DFT results

- HfTaCSb in P63mc: BEEF-vdW N(E) within ~0.2 eV of E_F 0.324 states/eV per atom
- CoPtH6 in R-3: r2SCAN meta-GGA lowest zone-center optical phonon frequency (negative if imaginary) 168.9 cm^-1
- Ti2In in P63/mmc: AM05 ΔE_f -0.16 eV atom⁻¹
- HgZn2CdTe4 in Pm: HSE06 hybrid DFT lowest zone-center optical phonon frequency (negative if imaginary) 28.79 cm^-1
- VTiS3Se in P3m1: rVV10 mean atomic volume 19.5 A^3/atom
- Fe8Ga in I4/mmm: PET-OMat-S (machine-learned potential) bulk modulus K 130 GPa
- BaPd2Au4 in I4/mmm: GGA-PBEsol stiffness matrix element C33 195.2 GPa, stiffness matrix element C44 31.81 GPa, Poisson's ratio (Hill) 0.364, longitudinal acoustic velocity (polycrystalline average) 3.454 km s⁻¹, polycrystalline shear wave velocity 1.599 km s⁻¹, Θ_D (elastic) 200.1 K
- La2AgAuIn2Ga4 in C2, +0.8% (001) biaxial strain: GGA-PBEsol N(E) within ~0.2 eV of E_F 0.297 states/eV per atom, total energy per atom referenced to zero strain 1.395 meV atom⁻¹, average in-plane normal stress (+ tensile, − compressive) 1.175 GPa
- Cu7Al in Fm-3m: r2SCAN meta-GGA mean atomic volume 11.8 A^3/atom
- Mn2W in C2/m: PET-OMat-S (machine-learned potential) ΔE_f 0.10 eV atom⁻¹
- Cu2CdSnSeTe3 in Cm: AM05 N(E) within ~0.2 eV of E_F 0.057 states/eV per atom
- AlTaO4 in Cmmm: DFT-LDA mean atomic volume 10.1 A^3/atom [expt.: AlTaO4 (C2/m): volume 11.73 Å³/atom (diffraction)]